Ga3AsSb2 in Imm2 (on the lattice of In3AsSb2) was studied in PBE, where its mean distance to the nearest neighbour equals 2.731 Å and its mean distance from the Ga site to its 4 nearest neighbours equals 2.800 Å. Within PBEsol, the lithium cobalt arsenide Li6CoAs2 in P-62m, hexagonal (remark: doubtful) is found to have a density of states within about 0.2 eV of the Fermi level of 0.519 states/eV per atom. MoTaS2Se2 in P-6m2, hexagonal was studied in rev-vdW-DF2, where its volume equals 19.9 Å³/atom. the indium gallium antimonide In4GaSb5 in Imm2, orthorhombic (uniaxial strain ε = -1.2% along [001]) was studied in PET-OMAD-S (machine-learned potential), where its volume equals 33.2 Å³/atom. Within PBEsol, In4GaSb2As3 in R3m is found to have a formation energy of -0.14 eV/atom. Within PBEsol, the barium strontium titanium oxide BaSrTi2O6 in Cm, monoclinic ((001) in-plane biaxial strain of +1.5%) is found to have a lowest optical phonon at the zone centre (negative if imaginary) of 91.20 cm⁻¹, a mean electronic relative permittivity of 5.939 and a long-wavelength refractive index (mean over directions) of 2.437. Experimentally, Ba0.5Sr0.5TiO3 (alloy, Pm-3m) has an electronic permittivity of 5.48 (298 K, square of refractive index, film deposited at 50% OMR, refractive index squared) and a refractive index of 2.37 (film, at 600 nm, 298 K). Within PBE, BiMn2VO7 in Cm (+2% biaxial strain in the (001) plane, other dimensions held) is found to have a magnetic moment of 0.73 μB/atom. Within SevenNet-0 (machine-learned potential), B2 PdCu ((001) in-plane biaxial strain of -2%) is found to have a lowest optical phonon at the zone centre (negative if imaginary) of 190.8 cm⁻¹. Within MACE-MPA-0 (machine-learned potential), InSn3 intermetallic in Fm-3m, cubic (uniaxial strain ε = +1.6% along [111]) is found to have a volume of 27.6 Å³/atom. Ni2HgSn in P-6m2 was studied in PET-OMat-S (machine-learned potential), where its lowest optical phonon at the zone centre (negative if imaginary) equals 44.78 cm⁻¹. Within vdW-DF-C09, fct FePt is found to have a calculated band gap of 0.00 eV. Within PBEsol, the cadmium tin antimonide CdSnSb2 in R3m, rhombohedral (uniaxial strain ε = -0.75% along [1-100]) is found to have a volume of 34.3 Å³/atom. Within PW91, the potassium copper niobium selenide KCu2NbSe4 in Ama2, orthorhombic is found to have a calculated band gap of 1.44 eV. GeSi5N8 in Pm, monoclinic ((001) in-plane biaxial strain of +1.5%) was studied in HSE06@PBE, where its calculated band gap equals 5.33 eV. the barium calcium hafnium oxide BaCaHf2O6 in P4/mmm, tetragonal was studied in SevenNet-0 (machine-learned potential), where its elastic constant C44 equals 68.22 GPa, its Poisson's ratio (Hill average) equals 0.271, its longitudinal speed of sound in a polycrystal equals 6.226 km/s, its transverse speed of sound in a polycrystal equals 3.491 km/s and its elastic Debye temperature equals 476.4 K. Within optB88-vdW, ZrNbCN in P4/mmm (P4/mmm order with 67% unlike pairs) is found to have a density of states within about 0.4 eV of the Fermi level of 0.376 states/eV per atom. Within HSE06@PBE, a two-dimensional crystal of MoSSe (remark: doubtful) is found to have an ionization potential of 5.54 eV. Within PBEsol, the barium tin niobium oxide Ba3SnNb2O9 in P-3m1, trigonal (sheared by +2.25% between the [11-20] and [1-100] axes) (remark: doubtful) is found to have an electron effective mass of 1.21 m_e. Within PBEsol, Li6TeO6 in R-3, rhombohedral ((0001) in-plane biaxial strain of +1.2%) (remark: doubtful) is found to have a hole mass (harmonic mean over directions) of 6.243 m_e. Au in I4/mmm, tetragonal was studied in PBEsol, where its volume equals 17.4 Å³/atom. Experiment gives Au (Fm-3m) a volume of 16.88 Å³/atom (293 K, diffraction). NbCo intermetallic in Pm-3m, cubic was studied in LDA (VWN), where its magnetic moment equals 0.00 μB/atom. GaAlO3 in R32 (R32 order with 12% unlike pairs) was studied in SevenNet-0 (machine-learned potential), where its volume equals 9.4 Å³/atom. Within PBE, MgHf2Nb in Pmm2 (on the lattice of MgHf2Zr) is found to have a density of states within about 0.4 eV of the Fermi level of 1.080 states/eV per atom. Within LDA, the tungsten sulfide WS3 in P4/ncc, tetragonal (remark: doubtful: it includes the strain energy of another functional's geometry) is found to have a formation energy of -0.43 eV/atom.